DFT results

FeNbTe4 [P2/m, monoclinic] by DFT-LDA => N(E) within ~0.2 eV of E_F 0.634 states/eV per atom, spin polarisation of the electronic states near the Fermi level -24.80 %, highest spin moment of any atom 0.988 μB
BiTe [R-3m, rhombohedral] by GGA-PBEsol => volume 31.9 Å^3/atom [lab value: BiTe (P-3m1): volume = 33.94 Å³/atom (diffraction)]
GeSeSr3 [P3m1, trigonal] by r²SCAN => calculated min. direct gap 0.892 eV
C4Si2Ta3Ti3 [P3m1, trigonal] by SevenNet-0 (machine-learned potential) => bulk elastic modulus 206 GPa
AlGaO3 [R3m, rhombohedral] by GGA-PBEsol (remark: without LO-TO splitting) => highest-frequency Γ mode without LO–TO splitting 769 1/cm
Cu2Se4SnZn [I-42m, tetragonal] by PBEsol+D3(BJ) => calculated energy gap 0.00 eV [lab value: Cu2Se4SnZn (tetragonal, I-4): band gap = 1.0 eV]
GeS6TaV, 2D slab, +6% uniaxial strain in its plane, at right angles to a shortest lattice vector, other dimensions held by DFT-LDA => calculated energy gap 0.17 eV
CdGaInO4 [R3m, rhombohedral], +2.25% shear strain between [1-100] and [11-20] by GGA-PBE (remark: doubtful) => m_h* (harmonic average over directions) 0.924 m_e
gamma-GeTe [Pnma, orthorhombic] by rev-vdW-DF2 => volume 27.0 Å^3/atom [lab value: GeTe (Fm-3m): volume = 27.27 Å³/atom (diffraction)]
BN2Sb [R3, rhombohedral] by r2SCAN+D3(BJ) (remark: doubtful) => m_h* (harmonic average over directions) 3.672 m_e
RuPdPt2Ge4 [Pm] by SevenNet-0 (machine-learned potential) => ΔH_f -0.47 eV/atom
wurtzite CSn, started as wurtzite by MACE-MPA-0 (machine-learned potential) => ΔH_f 0.74 eV/atom
NbSSe [R3m, rhombohedral] by PBE+D3(BJ) => density 5.737 g/cm^3, mean nearest-neighbor separation 2.506 Å, lattice parameter a 3.360 Å, c 18.12 Å, mean Nb-site bond distance (CN = 6) 2.530 Å
Co3IrSi4 [R3, rhombohedral], +1% uniaxial strain along [0001] by r²SCAN => ΔE vs. the undeformed cell 1.145 meV/atom, stress along the uniaxial loading direction (positive for tension) 3.213 GPa
ordered SrTi0.5Zr0.5O3 [P4/mmm, tetragonal] by GGA-PBE (remark: doubtful) => CBM effective mass 0.70 m_e
Al2B4N5P [Amm2, orthorhombic] by DFT-LDA => calculated min. direct gap 0.857 eV
ordered Hf0.5Zr0.5O2 [P-4m2, tetragonal], +4.5% biaxial strain in the (001) plane by GGA-PBEsol => ΔE vs. the undeformed cell 74.22 meV/atom, average in-plane stress (tensile positive) 22.88 GPa
perovskite F3MnRb by GGA-PBEsol (remark: not the ground state) => highest spin moment of any atom 4.463 μB
calcite-type BO3V, spins ferromagnetic by r²SCAN => magnetic moment 0.40 μB/atom [lab value: BO3V (R-3c): net moment = 0.362 μB/atom (from static magnetisation)]
ordered Hg0.25Cd0.75S0.5Te0.5 [P3m1, trigonal] by Stillinger-Weber (force field) => volume 29.1 Å^3/atom
MgCd3Hg3Te7 [R3m], +2% biaxial strain in the (0001) plane, other dimensions held by RPBE => calculated energy gap 0.28 eV
GePbSeTe [P4/mmm, tetragonal] by r²SCAN => volume 29.0 Å^3/atom
NbS2 [P-3m1], at 8 GPa by PBE+D3(BJ) => density 5.347 g/cm^3, mean nearest-neighbor separation 2.437 Å, minimum pair distance r_min around Nb sites 2.437 Å [lab value: NbS2 (rhombohedral, R3m) at ambient pressure: density = 4.4 g/cm³ (298 K)]
NiIn2S4 [Fd-3m], -1.5% uniaxial strain along [111] by GGA-PBEsol => calculated energy gap 0.00 eV
Ge2NbSn [Pmm2, orthorhombic] by MACE-MPA-0 (machine-learned potential) (remark: doubtful: it relaxed to a cell whose proportions differ from the given one's by over 8%) => ΔH_f 0.35 eV/atom
ordered Ba0.5Ca0.5VO3 [P4/mmm, tetragonal], on the lattice of SrCaV2O6 by GGA-PBEsol (remark: doubtful) => highest spin moment of any atom 0.312 μB
Mn2O5Sb2 [P-3m1, trigonal], at 4.5 GPa by rev-vdW-DF2 (remark: doubtful: the average over energy may be far from the value at the Fermi level itself, and can even change the other way) => N(E) within ~0.2 eV of E_F 0.148 states/eV per atom, spin polarisation of the electronic states near the Fermi level 51.34 %
monoclinic AlNbO4, +1.2% uniaxial strain along [100] by GGA-PBEsol => lattice parameter a 12.30 Å, b-axis length 3.750 Å, c 6.462 Å, density 4.310 g/cm^3, mean nearest-neighbor separation 1.864 Å, shortest bond length from Nb to its first coordination sphere 1.795 Å [lab value: AlNbO4 (C2/m): a = 12.156, b = 3.735, c = 6.489 Å (X-ray powder diffraction, on the paper's own axes)]
InB2N2P [P3m1] by SCAN => calculated energy gap 0.63 eV
GeSi2N4 [Pm], -3% uniaxial strain along [100] by GFN1-xTB (tight binding) => volume 11.6 Å^3/atom
Cr4Mn3O12Pb [Im-3, cubic] by PBE+U => highest spin moment of any atom 3.950 μB
BiLiO2 [P4mm, tetragonal] by rev-vdW-DF2 => ΔH_f -1.58 eV/atom